Calculations on Rb4Ag2Ti3F20 (I-4m2) with r2SCAN+U yield a ΔEf of -3.01 eV/atom.

Calculations on CaMgRh2In2 (P2_1/m) (nonmagnetic calculation) with r²SCAN yield a ΔEf of -0.50 eV/atom.

Calculations on CsBaNbSe4 (P21/m) with GGA-PBE yield a ΔEf of -1.35 eV/atom.

Calculations on CaPt5Sn (R-3m) with r²SCAN yield a ΔEf of -0.58 eV/atom.

With GGA-PBE, we obtain for BaTaIr5B2 (P4/mmm) a ΔEf of -0.55 eV/atom.

With r²SCAN, we obtain for FeBe3 (P-4m2) a ΔEf of -0.14 eV/atom.

Calculations on Cs2Ni(PO4)(OH) (P2_1) with r²SCAN yield a ΔEf of -1.92 eV/atom.

With r2SCAN+U, we obtain for mullite-type YMn2O5 a ΔEf of -2.67 eV/atom.

With r2SCAN+rVV10, we obtain for Cs3NiO4 (Imm2) a ΔEf of -1.20 eV/atom.

With r2SCAN+rVV10, we obtain for TlAgSe (P6_3/mmc) a ΔEf of -0.29 eV/atom. Experimentally, TlAgSe (Pnma) has a formation enthalpy of -74.3 kJ/mol (298 K, EMF).

With GGA-PBE, we obtain for RbBa2Br5 (I4/mcm) a ΔEf of -2.11 eV/atom.

With r2SCAN+rVV10, we obtain for RbMn(OH)4 (P-1) a ΔEf of -1.46 eV/atom.

With r²SCAN, we obtain for Pd6Sn2Ge (P-62m) (nonmagnetic calculation) a ΔEf of -0.55 eV/atom.

With r2SCAN+rVV10, we obtain for SrHgSn (P6_3/mmc) a ΔEf of -0.65 eV/atom.

With r²SCAN, we obtain for Th3NiPd2 (Cmcm) a ΔEf of -0.63 eV/atom.

Calculations on Sr5Cu2F12 (C222) with r2SCAN+rVV10 yield a ΔEf of -3.58 eV/atom.

Calculations on Rb2Zr2O5 (P-6m2) with r²SCAN yield a ΔEf of -2.96 eV/atom.

Calculations on Eu2Ir2HgSn3 (Cm) with r²SCAN yield a ΔEf of -0.57 eV/atom.

Calculations on NaZnSb (P-6m2) with HSE yield a ΔEf of -0.35 eV/atom.

With r²SCAN, we obtain for LuOs2B2 (Fddd) a ΔEf of -0.50 eV/atom.

With r²SCAN, we obtain for SrPd2Cd (Pnma) a ΔEf of -0.53 eV/atom.

Calculations on B32 LiZn with r²SCAN yield a ΔEf of -0.21 eV/atom.

With r²SCAN, we obtain for Ca4MnO5 (R-3m) a ΔEf of -2.93 eV/atom.

Calculations on Na2CdH4 (Fd-3m) with r²SCAN yield a ΔEf of -0.12 eV/atom.